At the DFT-HSE06 level, PtNiCo$_{6}$ (space group P4/mmm, #123) (1 + 1 superlattice) (remark: doubtful: it includes the strain energy of another functional's geometry) shows an enthalpy of formation of -0.13 eV per atom. At the DFT (LDA) level, a 2D form of MgCaSbI shows a calculated direct band gap of 1.986 eV. According to DFT-r2SCAN, SnAg$_{2}$AsSe$_{2}$S$_{2}$ (space group P1, #1) (2 + 2 superlattice) has an enthalpy of formation of -0.20 eV per atom. According to rVV10, MoTiS$_{2}$Se$_{2}$ (space group P3m1, #156) has a V/N of 20.5 Å^3/atom. At the DFT-PBEsol level, BeAlGaTe4 (space group I-4) (1 + 1 superlattice) shows a V/N of 27.9 Å^3/atom. According to SevenNet-l3i5 (machine-learned potential), 1T-lithium titanium disulfide has an enthalpy of formation of -1.45 eV per atom. According to vdW-DF3-opt2, Hg$_{2}$CuLa (space group Cmcm, #63) (remark: doubtful: it includes the strain energy of another functional's geometry) has an enthalpy of formation of -0.30 eV per atom. According to PBEsol+DMFT, Co$_{4}$NbTi (space group F$\bar{4}$3m, #216) (1 + 1 superlattice) has a calculated bandgap of 0.00 eV. At the PBEsol+DMFT level, Cr2TiSe4 (space group C2/m) shows a maximum long-time d-shell magnetic moment in the paramagnetic phase of 3.572 Bohr magnetons and a maximum equal-time d-shell moment of 3.758 Bohr magnetons. At the DFT-HSE06 level, ZnMgC$_{2}$N$_{4}$ (space group R$\bar{3}$m, #166) (2 + 2 superlattice) shows an electron band mass of 1.05 m_e. As measured, CdSe (P63mc) has a volume of 28.05 Å³/atom (diffraction). According to Stillinger-Weber (force field), zinc-blende cadmium selenide has a V/N of 27.7 Å^3/atom. At the DFT-HSE06 level, NbPd3 (space group Pmmn) shows a calculated bandgap of 0.00 eV. According to MACE-MPA-0+D3(BJ) (machine-learned potential), SnZrSi$_{2}$O$_{8}$ (space group I$\bar{4}$, #82) (1 + 1 superlattice) has a Voigt–Reuss–Hill shear modulus of 83.52 GPa, an E$_{Hill}$ of 222.6 GPa, a highest zone-center phonon frequency of the computed cell of 861.4 cm-1, a ν$_{VRH}$ of 0.332, a polycrystalline longitudinal sound velocity of 7.824 km/s and a transverse elastic wave velocity in the polycrystal of 3.921 km/s. According to DFT-PBEsol, MgYCuAsP (space group P3m1) (2 + 2 superlattice) has a ν$_{VRH}$ of 0.264, a polycrystalline longitudinal sound velocity of 5.385 km/s, a transverse elastic wave velocity in the polycrystal of 3.052 km/s and a Debye temperature derived from elastic moduli of 377.2 K. According to PET-MAD-S 1.6+D3(BJ) (machine-learned potential), PNBr$_{2}$ (space group Cmc2$_{1}$, #36) has a highest zone-center phonon frequency of the computed cell of 1219 cm-1. At the DFT-PBEsol level, Cd$_{2}$Nb$_{4}$TiZr (space group P$\bar{4}$m2, #115) (1 + 1 superlattice) shows a bulk modulus of 146 GPa.